Compound & Space group & Case & Functional & Remark & Cell volume per atom [Å3/atom] & lab value \\
\hline
Co$_{3}$Ni$_{3}$Ru$_{2}$ & #47 & - & PET-OMat-S (machine-learned potential) & - & 11.6 & - \\
SnMoS$_{2}$Se$_{2}$ & #6 & - & BEEF-vdW & - & 25.3 & - \\
RbLiWO$_{4}$ & #173 & - & r2SCAN & - & 18.1 & - \\
MnS (manganese(II) sulfide) & #194 & - & LDA & not the ground state & 12.1 & MnS (F-43m): volume 21.95 Å³/atom (diffraction) \\
YCo & #63 & -1% uniaxial strain along [100] & PET-OMAD-S (machine-learned potential) & - & 19.1 & - \\
MoNi5 & P-62m & at 5 GPa & OFR2 & - & 10.9 & - \\
Pd$_{3}$In$_{7}$ & #229 & - & mBEEF & - & 21.2 & - \\
RuO$_{2}$ (ruthenium(IV) oxide) & #12 & - & r2SCAN & - & 11.1 & RuO2 (P42/mnm): volume 10.45 Å³/atom (diffraction) \\
ZrAgZn & #189 & - & BEEF-vdW & - & 19.0 & - \\
rhombohedral BiAlO$_{3}$ & - & +2% biaxial strain in the (10-10) plane & MACE-MPA-0 (machine-learned potential) & - & 11.9 & - \\
TaMnCo$_{2}$ & #123 & spins parallel & LDA & - & 11.6 & - \\
SnSSe & #31 & - & HSE06+D3 & - & 25.1 & - \\
CsCdTlP$_{2}$ & #12 & - & r2SCAN & - & 32.1 & - \\
thortveitite-type scandium disilicate & - & - & LDA & - & 11.1 & volume 11.47 Å³/atom (diffraction) \\
AuGeSb & F-43m & +1% uniaxial strain along [110] & PBEsol & - & 23.0 & - \\
Al$_{7}$PSb$_{6}$ & #119 & +1.5% uniaxial strain along [100] & HSE06 & - & 28.1 & - \\
SrC6 & Pm-3m & - & WC & - & 9.2 & - \\
B2 MnPd & Pm-3m & +2.4% biaxial strain in the (001) plane & HSE06 & not the ground state & 15.7 & unstrained MnPd (Pm-3m): volume 15.63 Å³/atom (diffraction) \\
Al7PAs6 & R3m & - & GFN1-xTB (tight binding) & - & 21.6 & - \\
Pt$_{4}$NiCu$_{3}$ & #123 & - & EAM (force field) & - & 12.7 & - \\
Hf$_{2}$FeN & #194 & - & PBEsol & - & 13.9 & - \\
C$_{10}$H$_{10}$Cl$_{2}$HgN$_{6}$O$_{2}$ & #2 & at 3 GPa & HSE06+D3(BJ) & - & 9.6 & C10H10Cl2HgN6O2 (P-1) at ambient pressure: volume 11.54 Å³/atom (298 K, diffraction) \\
CoSi$_{2}$ (cobalt disilicide) & #12 & - & r2SCAN & - & 12.4 & CoSi2 (Fm-3m): volume 12.87 Å³/atom (diffraction) \\
GaAl$_{3}$N$_{2}$Sb$_{2}$ & #6 & - & r²SCAN+rVV10 & - & 18.5 & - \\
AlCrNi$_{2}$C & #123 & - & r2SCAN & - & 10.9 & - \\
Pb2Zn3S2Se3 & Imm2 & - & WC & - & 26.8 & - \\
Mn2Fe3AlS8 & R-3m & - & PET-OMat-S (machine-learned potential) & - & 16.8 & - \\
Hf$_{2}$TiSe$_{6}$ & #12 & - & r²SCAN+rVV10 & - & 24.9 & - \\
Pb$_{4}$Sn$_{3}$S$_{7}$ & #44 & -1.5% uniaxial strain along [100] & r2SCAN & - & 25.6 & - \\
fluorite-type PtAl2 & Fm-3m & -1% uniaxial strain along [111] & PBEsol & - & 17.0 & unstrained PtAl2 (Fm-3m): volume 17.20 Å³/atom (diffraction) \\
Fe$_{5}$Pt$_{4}$Pd & #47 & at 8 GPa & PBEsol & - & 12.9 & - \\
C$_{7}$H$_{4}$Br$_{2}$O & #11 & - & r²SCAN+D3(BJ) & - & 12.7 & volume 12.96 Å³/atom (123 K, diffraction) \\